Computed values

| Crystal | Symmetry | System | measured | Functional | Remark | Result |
|---|---|---|---|---|---|---|
| post-titanite CaGe2O5 | - | Ag incorporated on the Ca sublattice, 1 out of 4 | - | DFT (r2SCAN) | - | theoretical widest gap near the Fermi level 2.279 eV; theoretical gap between filled and empty levels 0.070 eV |
| alpha-germanium(IV) nitride | - | Mn incorporated on the Ge sublattice (site 2 of 2), 1 out of 12 | - | DFT (PBEsol) | doubtful | theoretical widest gap near the Fermi level 0.328 eV |
| NaMnO4 | P21/c | - | - | hybrid DFT (HSE06) | - | theoretical widest gap near the Fermi level 3.441 eV; theoretical gap between filled and empty levels 3.441 eV |
| ε-indium monoselenide | #187 | Ru incorporated on the Se sublattice (site 1 of 2), 1 out of 16 | undoped InSe (P-6m2): band gap 1.31 eV (4 K, near-band-edge photoluminescence peak) | DFT (LDA) | doubtful: the moment doesn't fit the electron count, so bands are partly filled on this k-mesh | theoretical widest gap near the Fermi level 0.324 eV; theoretical gap between filled and empty levels 0.000 eV |
| FrCdCl3 | Pm-3m | - | - | HSEsol | - | theoretical widest gap near the Fermi level 2.916 eV; theoretical gap between filled and empty levels 2.916 eV |
| monoclinic Ag2Ga2Se3Te | #5 | - | - | DD-RSH-CAM | - | theoretical widest gap near the Fermi level 1.645 eV; theoretical gap between filled and empty levels 1.645 eV |
| monoclinic Pb4S2SeTe | #5 | neutral S on the Te site, calculated in a cell of 32 atoms | - | hybrid DFT (HSE06) | - | theoretical widest gap near the Fermi level 1.024 eV; theoretical gap between filled and empty levels 1.024 eV |
| tetragonal CdZn3S2Te2 | #115 | Se incorporated on the Te sublattice, 1 out of 8 | - | DFT (r2SCAN) | - | theoretical widest gap near the Fermi level 1.310 eV; theoretical gap between filled and empty levels 1.310 eV |
| rhombohedral CsNaPb2Br6 | #146 | neutral native Na interstitial, calculated in a cell of 30 atoms | - | DFT (r2SCAN) | doubtful: the moment doesn't fit the electron count, so bands are partly filled on this k-mesh | theoretical widest gap near the Fermi level 2.934 eV; theoretical gap between filled and empty levels 0.000 eV |
| monoclinic Ca4Bi6O13 | #6 | Ba incorporated on the Ca sublattice, 1 out of 8 | undoped Ca4Bi6O13 (Amm2): band gap 2.82 eV (powder, diffuse reflectance) | evGW0@r2SCAN | - | theoretical widest gap near the Fermi level 3.304 eV; theoretical gap between filled and empty levels 3.304 eV |
| orthorhombic LiTlSSe | #24 | neutral S vacancy, calculated in a cell of 32 atoms | - | PBE0+SOC | - | theoretical widest gap near the Fermi level 2.233 eV; theoretical gap between filled and empty levels 2.233 eV |
| tetragonal zinc aluminum telluride (ZnAl2Te4) | #111 | In incorporated on the Al sublattice, 1 out of 8 | - | hybrid DFT (HSE06) | - | theoretical widest gap near the Fermi level 2.046 eV; theoretical gap between filled and empty levels 2.046 eV |
| hexagonal Ba2Mg2Sb2O | #194 | - | - | TASK | - | theoretical widest gap near the Fermi level 1.902 eV; theoretical gap between filled and empty levels 1.902 eV |
| monoclinic Al2AsSb | #6 | Zn incorporated on the Al sublattice (site 1 of 6), 1 out of 12 | - | optB88-vdW | - | theoretical widest gap near the Fermi level 0.559 eV; theoretical gap between filled and empty levels 0.000 eV |
| orthorhombic In4PAs3 | #17 | - | - | hybrid DFT (HSE06) | - | theoretical widest gap near the Fermi level 0.611 eV; theoretical gap between filled and empty levels 0.611 eV |
| trigonal ZrSn4S7Se3 | #156 | P incorporated on the Se sublattice (site 1 of 3), 1 out of 9 | - | HSE06+D3(BJ) | doubtful: a missing or small moment may come from starting with too little spin, or none | theoretical widest gap near the Fermi level 0.798 eV; net spin moment of the cell 0.000 μB; largest spin moment on one atom 0.000 μB |